Simulation summary

| formula | symmetry | case | functional | atomic volume [Å^3/atom] | experimental value |
|---|---|---|---|---|---|
| θ-Al$_{2}$O$_{3}$ | - | - | r2SCAN+U | 9.4 | volume 9.37 Å³/atom (diffraction) |
| orthorhombic Y$_{2}$SnSe$_{4}$ | No. 62 | - | r2SCAN+rVV10 | 27.5 | - |
| ScIn5S4 | C2/m | - | r2SCAN+rVV10 | 24.7 | - |
| tetragonal Sr$_{2}$OTe | No. 122 | - | r2SCAN meta-GGA | 28.8 | - |
| GaTi3N4 | P3m1 | no spin | r2SCAN meta-GGA | 10.0 | - |
| CuWO4 | C2/c | - | r2SCAN+U | 18.8 | CuWO4 (P-1): volume 11.10 Å³/atom (diffraction) |
| orthorhombic Ba$_{2}$WS$_{5}$ | No. 62 | - | r2SCAN+rVV10 | 26.7 | - |
| tetragonal YGa$_{3}$Ge | No. 139 | - | r2SCAN meta-GGA | 19.6 | - |
| orthorhombic Th$_{2}$Rh$_{2}$Ga | No. 71 | - | r2SCAN meta-GGA | 21.3 | - |
| monoclinic AlV$_{2}$B$_{2}$O$_{8}$ | No. 14 | - | HSE06 hybrid DFT | 8.9 | - |
| BiPtAlSe4 | P21/m | - | r2SCAN+rVV10 | 26.9 | - |
| rhombohedral Sc$_{6}$SbO$_{12}$ | No. 148 | - | r2SCAN meta-GGA | 11.4 | - |
| TiWN3 | P4/nmm | - | r2SCAN meta-GGA | 14.7 | - |
| monoclinic Y$_{2}$CoTi$_{2}$N$_{5}$ | No. 8 | - | r2SCAN meta-GGA | 11.2 | - |
| monoclinic HfRhAg<sub>3</sub>O<sub>5</sub> | Cc, #9 | - | r2SCAN meta-GGA | 14.0 | - |
| Ru7Si8 | Pm-3m | - | r2SCAN meta-GGA | 12.9 | - |